Calculated properties

As measured, Mo (Im-3m) has a volume of 15.59 Å³/atom (diffraction). With DFT-r2SCAN, we obtain for Mo (P63/mmc) a V/N of 16.0 A^3/atom.